| Crystal | Symmetry | System | Theory | Remark | Result | experiment |
|---|---|---|---|---|---|---|
| titanium sesquioxide (Ti<sub>2</sub>O<sub>3</sub>) | Immm, orthorhombic | - | r2SCAN+U | - | atomic volume 11.3 A^3/atom | Ti2O3 (R-3c): volume 10.53 Å³/atom (diffraction) |
| LaCr<sub>3</sub>O<sub>6</sub> | C2/m, monoclinic | - | r2SCAN+U | - | bulk modulus B 141 GPa | - |
| PbAl<sub>2</sub>Te<sub>4</sub> | Cccm, orthorhombic | - | r2SCAN+rVV10 | - | total magnetic moment per atom 0.00 Bohr magnetons per atom | - |
| 3R-WS2 | R3m | temperature: 300 | Boltzmann equation in the hybrid HSE06+D3 | relaxed again to a volume 8% smaller than its try's | average κ<sub>L</sub> at 300 K (HSE06, BTE) 146.47 W/m-K; phonon thermal conductivity κ<sub>ph</sub> in the direction where it is lowest, from the Boltzmann equation with HSE06 at 300 K 7.31 W/m-K; κ<sub>L</sub>,max/κ<sub>L</sub>,min at 300 K (HSE06, BTE) 29.56; phonon ⟨Γ/ω⟩ at 300 K (HSE06, BTE) 0.12 %; wave-like tunneling fraction of κ<sub>L</sub> at 300 K from the Boltzmann transport equation with HSE06 0.02 % | WS2 (P63/mmc): thermal conductivity 53 W/(m K) (bilayer) |
| Sc<sub>4</sub>AlN<sub>4</sub> | I4/mmm, tetragonal | - | r2SCAN meta-GGA | - | heat of formation -1.88 eV atom⁻¹ | - |
| LiSc<sub>2</sub>Ni<sub>2</sub>CuSn<sub>2</sub> | R3m, rhombohedral | (10-11) slab, NSP calculation | r2SCAN meta-GGA | - | surface energy σ 1.27 J/m² | - |
| SrSc2Se4 | Pnma | - | r2SCAN+rVV10 | - | total magnetic moment per atom 0.00 Bohr magnetons per atom | - |
| BaPdF<sub>4</sub> | P4/mbm, tetragonal | - | r2SCAN+rVV10 | - | total magnetic moment per atom 0.00 Bohr magnetons per atom | - |
| TiCuGa | F-43m | - | r2SCAN meta-GGA | - | total magnetic moment per atom 0.00 Bohr magnetons per atom | - |
| CsTe<sub>2</sub>O<sub>6</sub> | R-3m, rhombohedral | - | r2SCAN, of the electrons alone, at long wavelengths | - | linear birefringence 0.439; index of refraction (n) 2.416 | - |
| Ge<sub>2</sub>As<sub>2</sub>Se<sub>5</sub> | P-3m1, trigonal | - | HSE06 hybrid DFT | - | electron Fermi-surface complexity factor calculated with the HSE06 hybrid functional 7.6; minimum eigenvalue of the electron effective mass tensor at the HSE06 level 0.21 m_0; maximum eigenvalue of the electron effective mass tensor at the HSE06 level 1.36 m_0; smallest HSE06 direct gap between the first and second conduction bands near the band edge 0.22 eV; assured N<sub>v</sub>*K* for electrons (HSE06) 7.6; assured DOS mass m<sub>d</sub>* for electrons from HSE06 1.15 m_0 | - |
| Co<sub>3</sub>RuBe<sub>16</sub>Al<sub>3</sub>Si | R3m, rhombohedral | - | r2SCAN meta-GGA | - | ρ<sub>calc</sub> 4.19 g/cm³; energy relative to competing phases 1 meV per atom; cohesive energy 4.37 eV atom⁻¹ | - |